First-principles data

trigonal Al₃P₂Sb in #156
functional: r2SCAN0
theoretical band gap: 1.69 eV

monoclinic K₂Na₂ZrS₃Se in #8
functional: DFT-r2SCAN
highest zone-centre vibration of the computed cell: 380.5 cm⁻¹

zinc-blende aluminum arsenide, -0.5% biaxial strain in the (111) plane
functional: DFT-r2SCAN
energy relative to the unstrained cell: 0.632 meV/atom
mean in-plane stress, positive in tension: -0.886 GPa

monoclinic GaAlS₂Se in #8, +2.4% uniaxial strain along [010]
functional: PET-OMAD-S (machine-learned potential)
energy relative to the unstrained cell: 3.490 meV/atom
uniaxial stress, positive in tension: 2.032 GPa

triclinic KGaGeSe₃S in #1
functional: optB88-vdW
energy of mixing from KGaGeS4 and KGaGeSe4 in the I-4 structure: 2.376 meV/atom

tetragonal SrAuIn₂Ge in #107, +1% uniaxial strain along [110], other dimensions held
functional: DFT-HSE06
lowest optical phonon at the zone centre (negative if imaginary): 55.21 cm⁻¹

trigonal InAl₃P₃Bi in #156, at 3 GPa
functional: GFN1-xTB (tight binding)
remark: without LO-TO splitting
top optical phonon: 392 cm⁻¹

CrB-type ScSi in Cmcm, at 2.5 GPa
functional: DFT-r2SCAN
longest distance from Sc to its first shell of neighbours: 2.932 Å
change in volume: -2.209 %

orthorhombic MnIr₂ in #65, +3.6% uniaxial strain along [010]
functional: DFT-r2SCAN
volume: 14.1 Å³ per atom

orthorhombic Ti₅Ga in #65, +3% uniaxial strain along [001]
functional: DFT-PBEsol
lowest optical phonon at the zone centre (negative if imaginary): 149.6 cm⁻¹

cubic PdCd in #221
functional: DFT-r2SCAN
volume: 17.0 Å³ per atom
experimental value: PdCd (P4/mmm): volume = 16.64 Å³/atom (diffraction)

tetragonal Ta₂MoIr in #123
functional: DFT-HSE06
density of states within about 0.2 eV of the Fermi level: 0.481 states/eV per atom
mean Fermi velocity: 5.378 10⁵ m/s
shear modulus (Hill average): 91.30 GPa
Young's modulus (Hill average): 246.3 GPa
elastic constant C11: 363.4 GPa
elastic constant C12: 264.5 GPa

hexagonal BaZrAs₂ in #194
functional: DFT-r2SCAN
density of states within about 0.2 eV of the Fermi level: 0.154 states/eV per atom

tetragonal Ni₂Cu₂Al in #139
functional: DFT-PBEsol
volume: 11.2 Å³ per atom

monoclinic MgCdZn₂TeSe₃ in #8, +1.5% shear strain between [010] and [001]
functional: DFT-r2SCAN
remark: without LO-TO splitting
top optical phonon: 295 cm⁻¹

Ti3Cu4Sn2 in P-62m
functional: DFT-HSE06
energy of formation: -0.11 eV per atom

orthorhombic CaIrCu in #74, on the lattice of CaIrPd
functional: DFT (LDA)
density of states within about 0.2 eV of the Fermi level: 0.746 states/eV per atom

rhombohedral Ni₆In₅Sn in #155
functional: BLYP
remark: doubtful: it includes the strain energy of another functional's geometry
energy of mixing from NiSn and NiIn in the P63/mmc structure: -1.430 meV/atom

monoclinic ScIn₂AlN₄ in #12
functional: DFT-PBEsol
volume: 11.2 Å³ per atom

monoclinic Li₃VO₄ (lithium orthovanadate) in #12
functional: DFT-r2SCAN
volume: 8.2 Å³ per atom
experimental value: Li3VO4 (Pmn21): volume = 10.65 Å³/atom (diffraction)

trigonal InAl₅P₄As₂ in #156
functional: DFT-PBEsol
energy of formation: -0.45 eV per atom

wurtzite zinc oxide in #186, -1.2% biaxial strain in the (10-10) plane
functional: rigid-ion Morse (force field)
energy relative to the unstrained cell: 1.607 meV/atom
mean in-plane stress, positive in tension: -1.832 GPa

post-perovskite magnesium metagermanate, +0.75% uniaxial strain along [010]
functional: rigid-ion Morse (force field)
volume: 9.4 Å³ per atom
experimental value: unstrained MgGeO3 (C2/c): volume = 10.88 Å³/atom (293 K, diffraction)

Al3GaN4 in P-43m
functional: RPA@r2SCAN
energy of formation: -1.35 eV per atom